DFT results

| compound | symmetry | system | theory | remark | result | experiment |
|---|---|---|---|---|---|---|
| Pb3C2Ge | P3m1 | at 2 GPa | DFT (PBEsol) | - | a 3.654 angstrom; cell parameter along the c axis 22.02 angstrom; mass density 9.368 g/cm3; average nearest-neighbour interatomic distance 2.408 angstrom; shortest Pb–neighbor distance in the first coordination shell 2.251 angstrom; longest Pb bond length in the first coordination shell 3.011 angstrom | - |
| GaKBr3 | R3c | - | LAK | - | DOS within ~0.2 eV of EF 0.175 states/eV per atom | - |
| Pb3Si3P8 | P-6 | - | PET-OMat-S (machine-learned potential) | without LO-TO splitting | ω_max(Γ) 465 1/cm | - |
| wurtzite ZnTe | P63mc | (0001) in-plane biaxial strain of +2.4%, no out-of-plane cell relaxation | bond-order (force field) | - | energy relative to the unstrained structure 11.69 meV per atom; average in-plane stress (tensile positive) 2.615 GPa | - |
| KAsSiO | R3m | - | DFT-LDA | - | computed bandgap 0.34 eV | - |
| TiMnO3 | R3c | (0001) biaxial strain, ε = -3% | DFT (PBE) | - | magnetic moment per atom 0.00 μ_B/atom | - |
| Zr2VRu3Si3 | Amm2 | -1% biaxial strain in the (001) plane | DFT (PBE) | - | DOS within ~0.2 eV of EF 0.621 states/eV per atom; spin polarization around the Fermi energy 10.83 %; highest spin magnetic moment among all atomic sites 0.824 μB | - |
| NbTiO4 | Cmmm | uniaxial strain ε = -0.75% along [100] | r2SCAN meta-GGA | - | V/N 11.1 Å^3/atom | - |
| GaIn2As3 | Imm2 | - | DFT (PBEsol) | without LO-TO splitting | ω_max(Γ) 248 1/cm | - |
| ordered Mg0.4Zn0.6O | Imm2 | (001) biaxial strain, ε = -2.25% | DFT (PBEsol) | - | energy relative to the unstrained structure 4.067 meV per atom; average in-plane stress (tensile positive) -2.437 GPa | - |
| Cu2PbGeO4 | P-3m1 | at 4 GPa | DFT (PBE) | - | V/N 14.8 Å^3/atom | - |
| ordered HfS1.75Se0.25 | R3m | - | DFT (PBEsol) | - | V/N 22.5 Å^3/atom | - |
| ordered Ba0.5Sr0.5CrO3 | Fm-3m | (001) biaxial strain, ε = +1% | DFT (PBEsol) | - | magnetic moment per atom 0.00 μ_B/atom | - |
| HfZr2S6 | P-3m1 | at 2 GPa | DFT (PBE) | - | a 4.713 angstrom; cell parameter along the c axis 8.839 angstrom; mass density 5.403 g/cm3; average nearest-neighbour interatomic distance 2.544 angstrom; mean bond length between the S site and its 4 nearest neighbours 2.699 angstrom | - |
| ordered Ca2AsCl0.2Br0.8 | R-3m | - | DFT (PBEsol) | - | electron effective mass m* 0.43 m0 | - |
| NbBiBa2O6 | Pmm2 | - | DFT (PBEsol) | - | E_f -2.49 eV atom⁻¹ | - |
| CuAl3 | Pm-3m | - | r2SCAN meta-GGA | doubtful | avg. Fermi velocity vF 13.11 10⁵ m/s | - |
| MnB4 | Immm | ferromagnetic (110) sheets with alternating magnetization | DFT (PBE) | - | magnetic moment per atom 0.00 μ_B/atom | - |
| Al3Ni | R-3m | (0001) biaxial strain, ε = -0.75% | rev-vdW-DF2 | - | DOS within ~0.2 eV of EF 0.308 states/eV per atom; avg. Fermi velocity vF 7.238 10⁵ m/s | - |
| Sn3Zr3N8 | R3 | - | HSE06@PBE | - | computed minimum direct energy gap 2.210 eV | - |
| ZnNi3Ru2 | P4/mmm | - | MS2 | - | computed bandgap 0.00 eV | - |
| Zn2CdWO6 | Imm2 | - | SevenNet-0 (machine-learned potential) | without LO-TO splitting | ω_max(Γ) 806 1/cm | - |
| HfGeO4 | Pmn21 | (001) biaxial strain, ε = +0.8% | DFT (PBEsol) | - | longest Hf bond length in the first coordination shell 2.088 angstrom; strain perpendicular to the (001) plane -1.223 % | - |
| rock-salt SnSe | - | - | r2SCAN meta-GGA | - | V/N 27.1 Å^3/atom | volume = 27.27 Å³/atom (diffraction) |
| Fe7Ni | C2/m | - | WC | - | computed bandgap 0.00 eV | - |
| ordered ReSe1.5Te0.5 | - | freestanding sheet | rSCAN | doubtful: it includes the strain energy of another functional's geometry | E_f -0.17 eV atom⁻¹ | - |
| B5NP2As2 | R3m | - | DFT (PBE) | doubtful: the gap is so narrow that the bands may be crossed or inverted | computed minimum direct energy gap 0.111 eV | - |
| CuCo | P-6m2 | - | WC | - | DOS within ~0.2 eV of EF 1.024 states/eV per atom; avg. Fermi velocity vF 3.096 10⁵ m/s; spin polarization around the Fermi energy -65.26 %; highest spin magnetic moment among all atomic sites 1.573 μB | - |
| ordered Ba2Hf1.5Zr0.5O5S | P4mm | (001) biaxial strain, ε = +2% | DFT (PBE) | - | strain perpendicular to the (001) plane -1.120 % | - |
| ordered W0.5Mo0.5SeTe | P3m1 | (0001) biaxial strain, ε = -0.5% | PBE+D3(BJ) | - | electron effective mass m* 0.45 m0 | - |
| Sr2CrReO6 | Fm-3m | +1% biaxial strain in the (001) plane | DFT (PBE) | doubtful | V/N 12.3 Å^3/atom | - |
| Ni3Mg2P | R-3m | - | DFT (PBEsol) | - | V/N 12.6 Å^3/atom | - |